compound & space group & case & functional & remark & result & experiment \\
\hline
Be₂V(PO₄)₂ & P3̄, no. 147 & - & r2SCAN+U & - & modulus of elasticity in shear 77 GPa; E 195 GPa & - \\
OsB & I4₁md, no. 109 & - & r²SCAN & - & net magnetization 0.00 μB/atom & - \\
RbFeSiO4 & P312 & - & r²SCAN & - & net magnetization 0.00 μB/atom & - \\
Sb₂As₂Se₃ & R3̄m, no. 166 & - & r2SCAN+D4 & - & mass density 5.84 g/cm³; energy relative to competing phases 59 meV per atom; N(EF) 0.05 per eV per atom & - \\
KTiCd₅ & P4/nmm, no. 129 & - & r²SCAN & - & atomic volume 26.4 Å^3/atom & - \\
Fe₉F₃₁ & P1, no. 1 & - & r2SCAN+U & - & bulk modulus 35 GPa & - \\
Zr(CO₃)₂ & Amm2, no. 38 & - & r2SCAN+rVV10 & - & E_f -2.12 eV atom⁻¹ & - \\
La₂Tc₂O₇ & Fd3̄m, no. 227 & - & HSE06 & - & calculated minimum direct band gap 2.92 eV & - \\
CoAlB₃O₇(OH) & Cmce, no. 64 & - & r²SCAN & - & modulus of elasticity in shear 178 GPa; E 434 GPa & - \\
Gd₃In₅S₁₂ & P3m1, no. 156 & - & r²SCAN & - & E_f -1.31 eV atom⁻¹ & - \\
La₄As₃ & I4̄3d, no. 220 & - & r²SCAN & - & bulk modulus 65 GPa & - \\
Sr₂Bi₃RuO₁₂ & C2/m, no. 12 & - & r²SCAN & - & atomic volume 15.5 Å^3/atom & - \\
Cs₂SrSi₄ & P2₁3, no. 198 & - & r²SCAN & - & net magnetization 0.00 μB/atom & - \\
LiVCoGe & F4̄3m, no. 216 & - & r²SCAN & - & net magnetization 0.25 μB/atom & - \\
(BF3)(PF3) & Pna21 & - & r2SCAN+rVV10 & - & calculated minimum direct band gap 6.33 eV & - \\
BeO & Pnma, no. 62 & - & r²SCAN & - & atomic volume 7.7 Å^3/atom & BeO (P63mc): volume 6.90 Å³/atom (diffraction) \\
N₃S₄Cl & Cmcm, no. 63 & - & r2SCAN+rVV10 & - & atomic volume 21.1 Å^3/atom & - \\
Y₂GaP₃ & I4/mmm, no. 139 & - & r2SCAN+rVV10 & - & E_f -1.09 eV atom⁻¹ & - \\
ScTi₂VRu₈Ge₃As & P4/mmm, no. 123 & - & r²SCAN & - & bulk modulus 239 GPa & - \\
W₃Al & Pm3̄n, no. 223 & (310) face & r²SCAN & - & WF 4.53 eV & - \\
Ti₅Co₂AlC₅ & P4/mmm, no. 123 & - & PBEsol & - & calculated band-gap energy 0.00 eV & - \\
ordered Sc₀.₂₅Al₀.₇₅N & Cm, no. 8 & - & r²SCAN & - & bulk modulus 187 GPa & - \\
Li₄ZrO₃(O₂) & C2/m, no. 12 & - & HSE06 & - & calculated band-gap energy 4.61 eV & - \\
Cr₆PdGa₄ & Cmc2₁, no. 36 & (130) face & r²SCAN & - & surface formation energy 1.48 J/m2 & - \\
Si3As2S3 & C2 & - & r2SCAN+rVV10 & - & atomic volume 21.7 Å^3/atom & - \\
CdSnAs₂ & R3̄m, no. 166 & (011̄2) face & r2SCAN+rVV10 & - & WF 5.17 eV & - \\
Mn₂GaSi & Cmcm, no. 63 & - & r²SCAN & the magnetic order is undecided & net magnetization 1.39 μB/atom & - \\
δ-Ni₂Al₃ & - & - & r²SCAN & - & mass density 4.87 g/cm³; E_coh 4.66 eV atom⁻¹; N(EF) 0.233 per eV per atom & density 4.9 g/cm³ \\
Cs6Te2S & I4/mmm & - & r2SCAN+rVV10 & - & modulus of elasticity in shear 4 GPa; E 12 GPa & - \\
ZnFeO₂ & Pna2₁, no. 33 & - & r2SCAN+U & - & largest atom-resolved magnetic moment 3.29 Bohr magnetons; magnetic polarization J 0.00 T; FM stabilisation energy against the most favourable competing order -28 meV per magnetic atom & - \\
BaHfWO₆ & P2₁2₁2₁, no. 19 & - & r²SCAN & - & net magnetization 0.00 μB/atom & - \\
Ba3ZrO5 & P4/mmm & - & r²SCAN & - & E_f -3.23 eV atom⁻¹ & - \\